First-principles data

formula  symmetry  case  method  remark  result  experiment
AlNi₅Se₂  I4/mmm, No. 139  -  rev-vdW-DF2  without LO-TO splitting  highest Γ-point phonon frequency 329 cm⁻¹  -
Nb6W  C2/m  -  TASK  -  theoretical E_gap 0.00 eV  -
SnIn₂CaO₆  R-3, No. 148  -  r²SCAN  -  theoretical E_gap 2.88 eV  -
Al₃Co₄Ge  P4/mmm, No. 123  at 10 GPa  r²SCAN  -  N(E) within ~0.2 eV of EF 0.317 states/eV per atom; electron spin polarization in an energy window around EF 58.12 %; largest on-site spin moment 0.728 μB  -
MnFe2Si  Fm-3m  -1% biaxial strain in the (001) plane  GGA-PBEsol  -  M_orb for the most magnetic atomic species 0.012 μB; ΔE vs. the undeformed cell 0.273 meV/atom; average in-plane stress (tensile positive) -1.028 GPa  -
Ga₅Ni₂RhRu₂  R-3m, No. 166  -0.5% axial strain in the [0001] direction  PET-OMat-S (machine-learned potential)  -  volume per atom 13.3 Å3/atom  -
SnPb₃Te₃S  Cm, No. 8  -  GGA-PBEsol  doubtful  me* 0.13 m_e  -
NbTaCs₆Po₈  P-43m, No. 215  -  SCAN  -  volume per atom 51.0 Å3/atom  -
MnPtCoSn  F-43m  -  r²SCAN  doubtful: the cell is unstable against strain in DFT  bulk modulus 163 GPa  -
C15 TaV2  Fd-3m  -  PET-OMat-S (machine-learned potential)  -  volume per atom 15.1 Å3/atom  volume = 15.29 Å³/atom (diffraction)
IrMnMoGe  F-43m, No. 216  -  PBEsol+DMFT  -  largest local d moment surviving at long times in the paramagnet 2.737 μB; largest instantaneous d-electron local moment 3.063 μB  -
Al₄GaN₂As₃  R3m, No. 160  -  rSCAN  -  N(E) within ~0.2 eV of EF 0.058 states/eV per atom  -
PdFe₃Ir₃  Cmcm, No. 63  with the lattice vectors of Ir₃Fe₃Ni  PBEsol+DMFT  -  largest local d moment surviving at long times in the paramagnet 2.180 μB; largest instantaneous d-electron local moment 2.548 μB  -
Hg₂Ge₂PAs₃  P1, No. 1  -  mBEEF  doubtful: it includes the strain energy of another functional's geometry  energy relative to the C2 ordering with 50% unlike pairs 1.003 meV/atom  -
Rh2Au  P-3m1  -  GGA-PBEsol  -  density 15.19 g/cm^3; average distance from each atom to its closest neighbor 2.656 Å; length of lattice vector a 2.746 Å; cell length c 6.745 Å; mean distance between the gold site and the 12 closest atoms 2.784 Å  -
Si4CGe3  P3m1  -  SevenNet-l3i5 (machine-learned potential)  -  bulk modulus 72 GPa  -
TaNi7  C2/m  spins ferromagnetic  vdW-DF2  doubtful: the result may owe much to the strain of another method's geometry  net magnetization 0.08 μB per atom  -
Al₃FeRu₄  P4/mmm, No. 123  -2.25% [001] uniaxial strain, lateral dimensions fixed  PET-OMat-S (machine-learned potential)  -  ΔE vs. the undeformed cell 6.850 meV/atom; longitudinal stress in uniaxial tension (+) or compression (−) -7.547 GPa  -
Ti2ZrSe5Te  P3m1  +1.5% biaxial strain in the (0001) plane  r2SCAN+rVV10  -  relative change in the (0001) interplanar spacing -0.753 %  -
TaAuBr₆  R-3, No. 148  -  r²SCAN  doubtful  harmonic mean of the directional hole effective masses 0.670 m_e  -
NbVRu3Si2  R3m  +3% biaxial strain in the (0001) plane  GGA-PBEsol  -  N(E) within ~0.2 eV of EF 0.108 states/eV per atom; ΔE vs. the undeformed cell 31.73 meV/atom; average in-plane stress (tensile positive) 11.51 GPa  -
In₈Al₂P₈BiSb  Pm, No. 6  -  GGA-PBEsol  -  volume per atom 26.3 Å3/atom  -
FeLuNO  P4/mmm, No. 123  -  HSEsol  -  elastic tensor component C44 69.51 GPa; largest on-site spin moment 3.537 μB; Hill-averaged Poisson ratio 0.274; longitudinal acoustic velocity (polycrystalline average) 5.857 km/s; transverse wave speed cT in a polycrystalline solid 3.266 km/s; Debye temperature derived from elastic moduli 475.9 K  -
Cd₃MgTe₄  P-43m, No. 215  -  BLYP  doubtful: it includes the strain energy of another functional's geometry  heat of formation -0.63 eV atom⁻¹  -